{"compound": "Sn3Os2", "space_group": "No. 116", "method": "G0W0@r²SCAN", "minimum direct G0W0 band gap (r2SCAN starting point) [eV]": 0.53, "energy of the minimum direct gap above Eg in r²SCAN-based G₀W₀ [eV]": 0.02}
{"compound": "cubic Mg3P2", "method": "G0W0@r²SCAN", "minimum direct G0W0 band gap (r2SCAN starting point) [eV]": 2.78, "energy of the minimum direct gap above Eg in r²SCAN-based G₀W₀ [eV]": 0.00, "measured": "band gap = 1.6 eV (approximate value)"}
{"compound": "CdAg2SiS4", "space_group": "No. 7", "method": "G0W0@r²SCAN", "minimum direct G0W0 band gap (r2SCAN starting point) [eV]": 2.78, "energy of the minimum direct gap above Eg in r²SCAN-based G₀W₀ [eV]": 0.09, "measured": "CdAg2SiS4 (Pmn21): band gap = 2.56 eV (powder, diffuse reflectance)"}
{"compound": "GaMg2AgTe4", "space_group": "No. 82", "method": "G0W0@r²SCAN", "minimum direct G0W0 band gap (r2SCAN starting point) [eV]": 2.39, "energy of the minimum direct gap above Eg in r²SCAN-based G₀W₀ [eV]": 0.00}
{"compound": "InAgSiSe4", "space_group": "No. 82", "method": "G0W0@r²SCAN", "minimum direct G0W0 band gap (r2SCAN starting point) [eV]": 2.59, "energy of the minimum direct gap above Eg in r²SCAN-based G₀W₀ [eV]": 0.11}
{"compound": "CdSb2O6", "space_group": "P-31m", "method": "G0W0@r²SCAN", "minimum direct G0W0 band gap (r2SCAN starting point) [eV]": 4.35, "energy of the minimum direct gap above Eg in r²SCAN-based G₀W₀ [eV]": 0.30}
{"compound": "YAG (Y3Al5O12)", "space_group": "Ia-3d", "method": "G0W0@r²SCAN", "minimum direct G0W0 band gap (r2SCAN starting point) [eV]": 7.42, "energy of the minimum direct gap above Eg in r²SCAN-based G₀W₀ [eV]": 0.00, "measured": "optical gap = 6.9 eV (295 K, host exciton peak)"}
{"compound": "Ag4TeSe2", "space_group": "No. 12", "method": "G0W0@r²SCAN", "minimum direct G0W0 band gap (r2SCAN starting point) [eV]": 0.28, "energy of the minimum direct gap above Eg in r²SCAN-based G₀W₀ [eV]": 0.00}
{"compound": "Pt2Bi2O7 pyrochlore", "method": "G0W0@r²SCAN", "minimum direct G0W0 band gap (r2SCAN starting point) [eV]": 2.16, "energy of the minimum direct gap above Eg in r²SCAN-based G₀W₀ [eV]": 0.19}
{"compound": "Sc4Hf3O12", "space_group": "P-1", "method": "G0W0@r²SCAN", "minimum direct G0W0 band gap (r2SCAN starting point) [eV]": 6.75, "energy of the minimum direct gap above Eg in r²SCAN-based G₀W₀ [eV]": 0.04}
{"compound": "PtCd2O4", "space_group": "No. 55", "method": "G0W0@r²SCAN", "minimum direct G0W0 band gap (r2SCAN starting point) [eV]": 1.98, "energy of the minimum direct gap above Eg in r²SCAN-based G₀W₀ [eV]": 0.11}
{"compound": "orthorhombic perovskite ScNdO3", "method": "G0W0@r²SCAN", "remark": "4f levels left out", "minimum direct G0W0 band gap (r2SCAN starting point) [eV]": 6.89, "energy of the minimum direct gap above Eg in r²SCAN-based G₀W₀ [eV]": 0.00, "measured": "ScNdO3 (Pnma): optical gap = 5.52 eV (extrapolated as a direct edge, at an unstated temperature, by spectroscopic ellipsometry, on a film)"}